DFT results

[DFT-PBEsol] KHgAs [P63/mmc]: V/N = 29 Å^3/atom; vs experimental value: volume = 29.24 Å³/atom (diffraction)
[MACE-MPA-0+D3(BJ) (machine-learned potential)] Ge2PbSiN4O2 [P1]: V/N = 14 Å^3/atom